DFT results

r2SCAN and HSE06 run on AsClCu2O4 (P2_1/m) finished: highest polar longitudinal frequency = 989 cm-1
DFT (r2SCAN) run on O8TiZr3 (I-42m) finished: strongest Raman line = 307 cm-1, strongest Raman line percent of area = 32, strongest Raman line efficiency = 380 ×10⁻⁹ per cm per sr, total Raman efficiency = 1200 ×10⁻⁹ per cm per sr, mean electronic permittivity = 5.25
DFT (r2SCAN) run on Al2As2Cs2O9 (P-1), 300 K finished: median speed (heat carriers along the best direction) = 1.5 km/s, median lifetime (heat carriers along the best direction) = 2.7 ps
DFT (r2SCAN) run on MgNi2Sb (Fm-3m) finished: phonon energy below which half of the resistivity at 77 K lies = 8.2 meV
r2SCAN+U run on Ba2CoNbO6 (I4/mmm) finished: rms displacement at 298 K (O, c) = 0.080 Å, rms displacement at 298 K (O, perpendicular to c) = 0.081 Å
r2SCAN+U run on Ag2F5Ni (Pbam) finished: net magnetic moment = 0.38 μB per atom
r2SCAN+U and HSE06 run on MgV5O10 (P1) finished: highest polar longitudinal frequency = 841 cm-1
HSE06 + SOC run on AgIn5Te8 (P-42m), electrons in the conduction band finished: Seebeck coefficient at 900 K (doping 1e+18 per cm³) = -490 μV/K, Seebeck coefficient at 900 K (doping 1e+19 per cm³) = -311 μV/K, Seebeck coefficient at 900 K (doping 1e+20 per cm³) = -173 μV/K
r2SCAN+rVV10 and r2SCAN run on B2CaH10N2 (C2) finished: elastic constant (C11) = 49.6 GPa, elastic constant (C12) = 10.7 GPa, elastic constant (C13) = 13.5 GPa, elastic constant (C22) = 34.5 GPa, elastic constant (C23) = 12.3 GPa, elastic constant (C33) = 39.1 GPa
DFT (r2SCAN) run on AlPO4 (C2) finished: electron Frohlich coupling = 2.11, electron polaron binding = 194 meV, electron polaron mass = 0.88 m_e, mean longitudinal polar phonon = 89 meV
r2SCAN + SOC run on BeCdSe2 (Pna2_1), holes in the valence band finished: Seebeck coefficient at 300 K (doping 1e+18 per cm³) = 469 μV/K, Seebeck coefficient at 300 K (doping 1e+19 per cm³) = 280 μV/K, Seebeck coefficient at 300 K (doping 1e+20 per cm³) = 134 μV/K, Seebeck coefficient at 300 K (doping 1e+21 per cm³) = 40 μV/K
r2SCAN+rVV10 run on As6Sn2Sr5 (Pbam), 300 K finished: cubic forces at classical thermal displacements percent of harmonic = 20, four phonon percent of heat carrying phonons scattering = 5, tunnelling percent of conductivity = 9
PBEsol+U run on InO6ReSr2 (P2_1/c) (remark: without LO-TO splitting) finished: highest zone-center phonon frequency = 767 cm⁻¹
HSE06 + SOC run on S4SeSn5 (C2/m), electrons in the conduction band finished: Seebeck coefficient at 900 K (doping 1e+18 per cm³) = -17 μV/K, Seebeck coefficient at 900 K (doping 1e+19 per cm³) = -44 μV/K, Seebeck coefficient at 900 K (doping 1e+20 per cm³) = -149 μV/K, Seebeck coefficient at 900 K (doping 1e+21 per cm³) = -69 μV/K
DFT (r2SCAN) run on O6Pb2TiZr (Cm) finished: static dielectric constant = 89.0 [measured: PbZr0.5Ti0.5O3 (alloy, P4mm): static permittivity 641 (298 K, capacitance bridge)]
r2SCAN+U and HSE06 run on CoO5Ti2 (C2/c) finished: highest polar longitudinal frequency = 882 cm-1